With DFT-PBEsol, we obtain for monoclinic CdRbClBr₂ (P2₁/m) (+0.75% biaxial strain parallel to (001)) a volume of 31.8 Å³ per atom.
With SevenNet-l3i5 (machine-learned potential), we obtain for Ag2CuTaTe4 (P-42m) (at 6 GPa) a volume of 26.2 Å³ per atom.
With DFT-PBEsol, we obtain for Cu2ZnSnSe2S2 (Pmn21) a volume of 21.0 Å³ per atom.
Calculations on delta-YH₂ (Fm-3m) with optB88-vdW yield a volume of 11.5 Å³ per atom. Measurements on it find a volume of 12.02 Å³/atom (diffraction).
Calculations on trigonal Bi₂Ca₂Sr (P-3m1) with DFT-PBEsol yield a volume of 36.8 Å³ per atom.
Calculations on Ge2SiN4 (Fd-3m) (+3% biaxial strain in the (111) plane) with DFT-PBEsol yield a volume of 9.9 Å³ per atom.
With DFT-r2SCAN, we obtain for trigonal Pt₂TiO₆ (P-31m) a volume of 10.6 Å³ per atom.
Calculations on orthorhombic B₂Se₂ClF (Amm2) with HSE06+D3 yield a volume of 24.7 Å³ per atom.
With DFT-PBEsol, we obtain for SnGeSSe (R3m) (at 0.5 GPa) a volume of 22.5 Å³ per atom.
Calculations on cubic InAu₂Lu (Fm-3m) with TM yield a volume of 19.7 Å³ per atom. Measurements on it find a volume of 19.84 Å³/atom (diffraction).
With TM, we obtain for B1 CdS (+2% biaxial strain parallel to (111)) a volume of 20.4 Å³ per atom. When unstrained CdS (F-43m) is measured, the volume is 24.81 Å³/atom (diffraction).
Calculations on orthorhombic Pb₂SrTe₃ (Immm) with DFT-HSE06 yield a volume of 35.7 Å³ per atom.